{"compound": "Rb2CrCl4", "space_group": "I4/mmm", "system": "(001) surface, 7.9 Å film", "method": "HSE06", "magnetic moment per atom [Bohr magnetons per atom]": 0.6}
{"compound": "VSnPtSe6", "space_group": "Cm, monoclinic", "system": "ultrathin sheet, 1 layer", "method": "r²SCAN+D3(BJ)", "magnetic moment per atom [Bohr magnetons per atom]": 0.1}
{"compound": "gadolinium monosilicide (GdSi)", "system": "(010)-oriented film, about 8 Å thick, with La for the outermost Gd", "method": "HSE06", "magnetic moment per atom [Bohr magnetons per atom]": 2.0}
{"compound": "Co2Pt3", "space_group": "I4/mmm, tetragonal", "method": "HSE06", "magnetic moment per atom [Bohr magnetons per atom]": 1.1}
{"compound": "Nb2CoAl3", "space_group": "P63/mmc", "system": "(10-10) surface, 4.4 Å film", "method": "r2SCAN", "magnetic moment per atom [Bohr magnetons per atom]": 0.1}
{"compound": "TaMnFeSn", "space_group": "F-43m", "system": "(110) surface, 12.9 Å film", "method": "PBEsol", "magnetic moment per atom [Bohr magnetons per atom]": 0.3}
{"compound": "Ni8Sb", "space_group": "I4/mmm, tetragonal", "system": "(110) surface, 10.6 Å film", "method": "PBEsol", "magnetic moment per atom [Bohr magnetons per atom]": 0.2}
{"compound": "Co8Ni3", "space_group": "C2/m", "method": "r²SCAN+rVV10", "magnetic moment per atom [Bohr magnetons per atom]": 1.5}
{"compound": "Ga2V2O7", "space_group": "C2/m", "system": "(010) surface, 4.3 Å film", "method": "HSE06", "magnetic moment per atom [Bohr magnetons per atom]": 0.2}
{"compound": "Ti2VO4", "space_group": "Fdd2", "method": "PBEsol", "magnetic moment per atom [Bohr magnetons per atom]": 0.1}
{"compound": "NiPt", "space_group": "P3m1, trigonal", "method": "HSE06", "magnetic moment per atom [Bohr magnetons per atom]": 0.7, "measured": "Ni0.5Pt0.5 (alloy, Fm-3m): saturation moment per atom = 0.22 μB (average moment per atom)"}
{"compound": "ZnMoF6", "space_group": "R-3, rhombohedral", "method": "GAM", "magnetic moment per atom [Bohr magnetons per atom]": 0.2}